Computed values

formula  symmetry  system  observed  method  remark  result
RuPd7  Fm-3m  point defect V_Pd[0] (next to 12 Pd), 32-atom supercell  -  r²SCAN  -  average outward displacement of the defect's nearest neighbors -0.041 angstrom; maximum atomic displacement in the host lattice 0.041 angstrom
Sr2CuSi  R3m  (11-20) facet, d_slab = 10.4 Å  -  PET-OMAD-S (machine-learned potential)  -  surface formation energy 0.68 J/m²
CuCo2Ge2  P2/c  -  -  PBEsol+DMFT  -  highest long-lived on-site d-electron moment in the paramagnetic (PM) phase 0.214 Bohr magnetons; highest instantaneous on-site magnetic moment of the d electrons 1.377 Bohr magnetons
Mg2ScSn3  Cmmm  (010) facet, d_slab = 14.3 Å  -  LDA  -  surface formation energy 0.58 J/m²
Pd5Zn2Al  I4/mmm  (100) facet, d_slab = 10.0 Å  -  PBEsol  -  workfunction 4.62 eV
CsCNSe  Pnma  (010) facet, d_slab = 9.5 Å  -  EV93  -  E_vac − E_VBM 4.68 eV
Y3Cu2In3  P-62m  (10-10) facet, d_slab = 19.4 Å  -  HSE03  -  density of states within about 0.2 eV of the Fermi energy 0.662 states/eV per atom
MgCu2  P63/mmc  (10-10) surface, 12.8 Å film  -  EAM (force field)  -  surface formation energy 0.95 J/m²
ZrSn4S6Se4  P3m1  -  -  HSE06+D3(BJ)  -  calculated maximum gap around the Fermi energy 1.188 eV; calculated energy of the lowest unoccupied state relative to the highest occupied state 1.188 eV
Ag4Cu3  I4mm  (100) facet, d_slab = 5.6 Å  -  LDA  doubtful: the cells may differ in a second way, such as a distortion that only some of them made, so their differences needn't come from the stated change  workfunction 4.63 eV
Si2GeSn  Fmm2  B substituting for Si, 1 in 16  -  PET-OMat-S (machine-learned potential)  -  substitution energy E_sub 0.76 eV
Hf2Nb2CN2  Imm2  (100) facet, d_slab = 11.0 Å  -  PBEsol  -  workfunction 3.16 eV
YHg3  P63/mmc  -  band gap = 0 eV (a metal, no gap)  TM  -  calculated E_gap 0.00 eV
strontium hafnate  Cmcm  point defect Ce_Sr (4-fold site), substituted fraction x = 1/8  -  r²SCAN  doubtful  total spin magnetic moment of the cell 1.542 Bohr magnetons; maximum spin magnetic moment on a single atom 1.278 Bohr magnetons
Ba2NiO4  Fmmm  -  -  PET-OMat-S (machine-learned potential)  -  atomic volume 15.5 Å³/atom
Li2PtBr6  P-31m  2D sheet, 3L  -  r2SCAN+D3(BJ)  -  energy of cleavage 0.20 J/m²